Calculated properties

hexagonal BN (P6̄m2), +3% uniaxial strain along [11-20], other dimensions held / rev-vdW-DF2 / softest optical mode frequency at q = 0 (negative if unstable) 49.21 cm⁻¹
cubic PdPtSi (F4̄3m), -1.5% uniaxial strain along [001] / DFT-r2SCAN / cell volume per atom 15.4 Å³ per atom
rhombohedral Sc₃Y₂N₅ (R3̄m), -0.5% biaxial strain in the (0001) plane / DFT (LDA) / E_strain 0.906 meV atom⁻¹ / average of the two in-plane principal stresses (tension taken as positive) -2.246 GPa
monoclinic TaAlO₄ (C2/m) / HSE06@PBE / computed direct band gap 6.267 eV
AsSbSeTe2, sheet / DFT (LDA) / valence band maximum below the vacuum level 4.70 eV
HfSSe, two-dimensional (2D) nanosheet, +1% biaxial strain in its plane / DFT-PBEsol / computed energy gap 0.77 eV
rhombohedral ordered In₀.₆Ga₀.₄P (R3m), +0.75% uniaxial strain along [11-20] / DFT-PBEsol / E_strain 0.379 meV atom⁻¹ / applied uniaxial stress (σ > 0 for tension) 0.738 GPa
tetragonal Ru₂TiTa (P4/mmm), +3% biaxial strain in the (100) plane / DFT (LDA) / cell volume per atom 15.0 Å³ per atom
tetragonal perovskite TiPbO₃, +3.6% biaxial strain in the (100) plane / DFT-PBEsol (remark: without LO-TO splitting) / highest phonon wavenumber at q = 0 (without LO–TO splitting) 704 cm⁻¹; vs lab value: unstrained TiPbO3 (tetragonal perovskite, P4mm): highest zone-centre phonon = 626.8 cm⁻¹ (ceramic, 300 K, unpolarised Raman)
hexagonal ordered W₀.₅Mo₀.₅N (P6₃/mmc), +1.5% uniaxial strain along [0001] / DFT-PBE / density of electronic states g(E) within roughly 0.2 eV on either side of the Fermi level 0.376 states/eV per atom
orthorhombic ordered Zr₀.₅Ti₀.₅Si₂ (F222), +1.2% uniaxial strain along [100] / PET-OMat-S (machine-learned potential) / cell volume per atom 15.7 Å³ per atom
cubic GeTe / DFT-PBE / cell volume per atom 27.2 Å³ per atom; vs lab value: volume = 27.16 Å³/atom (diffraction)